Calculated properties

With r²SCAN, we obtain for orthorhombic Pt$_{5}$Ni$_{3}$ (Cmmm) (spin-restricted) (remark: doubtful: it includes the strain energy of another functional's geometry) an E − E(FM start) of 117.4 meV per Ni atom.
Calculations on Na4GaCl5 (C2/m) with LDA yield a theoretical minimum direct energy gap of 3.864 eV.
Calculations on MnPt4Li3 (Pmmm) with BEEF-vdW yield a net magnetization of 0.5 Bohr magnetons per atom.
With rev-vdW-DF2, we obtain for orthorhombic SO$_{2}$ (Aea2) a V/N of 17 Å³/atom. Measurements on it find a volume of 18.45 Å³/atom (143 K, diffraction).
With HISS, we obtain for monoclinic MgVF$_{6}$ (C2/m) ((100) in-plane biaxial strain of -1%) a theoretical band gap E$_{g}$ of 3.7 eV.
Calculations on monoclinic HfTiS$_{3}$Se (Cm) (applied [001]–[010] shear of +1.8%) with PET-MAD-S 1.6+D3(BJ) (machine-learned potential) yield a strain energy E$_{s}$ of 1.062 meV/atom and a shear stress of 0.916 GPa.
Calculations on tetragonal Au$_{5}$Al (P4/mmm) ((001) in-plane biaxial strain of -0.8%) with r²SCAN yield a density of states within about 0.2 eV of the Fermi energy of 0.268 states/eV per atom and a mean in-plane normal stress in the tension-positive convention of -0.991 GPa.
With PBEsol, we obtain for monoclinic Pt$_{2}$NiAgCo$_{8}$ (P2/m) (+2% strain applied along the [010] axis) a V/N of 12 Å³/atom.
With HSE06, we obtain for BeMn3Te4 (P-4m2) (on the lattice of BeZn3Te4) a maximum atom-resolved spin moment of 4.507 μB.
Calculations on hexagonal Re$_{2}$GaC (P$\bar{6}$m2) with PET-OMAD-S (machine-learned potential) yield a compression modulus of 270 GPa.
Calculations on beta-Co (-1% strain applied along the [001] axis) with r²SCAN yield a density of states within about 0.2 eV of the Fermi energy of 0.687 states/eV per atom, an avg. Fermi velocity v$_{F}$ of 5.364 10⁵ m/s, a spin polarization near E$_{F}$ of -65.70 % and a maximum atom-resolved spin moment of 1.987 μB. In experiments on Co (cubic close-packed (fcc), nanocrystalline, Fm-3m), the ordered moment is 1.8 μB (film, 21.6 nm, for Co, 300 K, SQUID magnetometry).
Calculations on monoclinic Na$_{2}$Li$_{2}$ZrS$_{2}$O$_{2}$ (C2/m) with HSE06 yield a V/N of 15 Å³/atom.
With PBEsol, we obtain for tetragonal Ni$_{4}$In$_{3}$ (I4/mmm) a V/N of 15 Å³/atom.
With PBEsol, we obtain for tetragonal Sr$_{4}$PbTe$_{5}$ (I4/mmm) (remark: doubtful) a hole conductivity effective mass (directional harmonic mean) of 0.211 m_e.
Calculations on A15 Cr$_{3}$Pt with PBEsol+DMFT yield a maximum dynamically screened moment of a d shell in the paramagnetic state of 0.551 μB, a highest instantaneous on-site magnetic moment of the d electrons of 2.119 μB and a mass enhancement m*/m of 1.579.
With optB86b-vdW, we obtain for tetragonal Pt$_{2}$CoAl$_{2}$ (I4/mmm) (in the Ru$_{2}$CoAl$_{2}$ lattice) a density of states within about 0.2 eV of the Fermi energy of 0.925 states/eV per atom, a spin polarization near E$_{F}$ of -69.64 % and a maximum atom-resolved spin moment of 1.529 μB.
With PET-MAD-S 1.6 (machine-learned potential), we obtain for rhombohedral BaSrSeTe (R3m) a Voigt–Reuss–Hill shear modulus of 22.51 GPa, an isotropic Young's modulus in the Voigt–Reuss–Hill (VRH) scheme of 56.18 GPa, a C11 of 65.20 GPa, a C12 of 20.06 GPa, a C13 of 26.08 GPa and a C33 of 59.40 GPa.
Calculations on monoclinic In$_{3}$SnBi (P2$_{1}$/m) with HSE06 yield a theoretical band gap E$_{g}$ of 0.0 eV.
With LAK, we obtain for MnP-type WP (Pnma) (applied [001]–[100] shear of +5.4%) a density of states within about 0.2 eV of the Fermi energy of 0.350 states/eV per atom.
Calculations on trigonal InSnCu$_{2}$ (P$\bar{3}$m1) (P$\bar{3}$m1 site ordering, fraction of unlike pairs = 75%) with LDA yield a V/N of 18 Å³/atom.
With HSE06, we obtain for tetragonal Ba$_{2}$HfSe$_{4}$ (I4/mmm) an a-axis lattice constant of 5.149 Å, a lattice constant c of 16.35 Å, a density ρ of 5.892 g/cm^3 and an average nearest-neighbor distance ⟨d$_{NN}$⟩ of 2.778 Å.
Calculations on cubic KNbO$_{3}$ (Pm$\bar{3}$m) with HSE06 yield a theoretical minimum direct energy gap of 3.563 eV.
Calculations on Tl4C2Te5Se (C2) with PBEsol yield a V/N of 29 Å³/atom.
With HSE06+D3(BJ), we obtain for monoclinic C$_{4}$F$_{12}$O$_{5}$Sb$_{2}$ (C2/c) (under 1 GPa pressure) a V/N of 13 Å³/atom. Experimentally, C4F12O5Sb2 (C2/c) at ambient pressure has a volume of 14.76 Å³/atom (diffraction).
Calculations on MnFe2Si3 (Cmmm) with r2SCAN+rVV10 yield a density of states within about 0.2 eV of the Fermi energy of 0.433 states/eV per atom, a spin polarization near E$_{F}$ of -44.16 % and a maximum atom-resolved spin moment of 2.013 μB.
With HSE06, we obtain for tetragonal Mn$_{5}$Fe$_{2}$Co$_{7}$ (P4/mmm) (remark: doubtful: the cell isn't fully relaxed) a formation energy of -0.2 eV per atom.
With PBEsol, we obtain for Zr2NbCo2 (Immm) a Θ$_{D}$ (elastic) of 312.4 K.
Calculations on trigonal WPt$_{4}$SSe$_{9}$ (P3m1) with rev-vdW-DF2 yield a V/N of 21 Å³/atom.
Calculations on tetragonal RuGa$_{2}$ (P4/mmm) with MACE-MPA-0 (machine-learned potential) yield a formation energy of -0.3 eV per atom. Experimentally, RuGa2 (Fddd) has a formation enthalpy of -123 kJ/mol (give or take 0.017, by direct synthesis calorimetry).
With r²SCAN, we obtain for Na3RhO4 (I4/mmm) a density ρ of 3.759 g/cm^3, an average nearest-neighbor distance ⟨d$_{NN}$⟩ of 2.077 Å, an a-axis lattice constant of 5.764 Å, a lattice constant c of 6.273 Å and a mean first-shell distance ⟨R⟩ for the Na site of 2.509 Å.
Calculations on eta-AuSn$_{4}$ (Ccce) (+3.6% axial strain along [100] at fixed cross-section) with r²SCAN (remark: doubtful) yield a strain energy E$_{s}$ of 8.793 meV/atom.
Calculations on rhombohedral AlBN$_{2}$ (R3m) with HSE06 yield a V/N of 8 Å³/atom.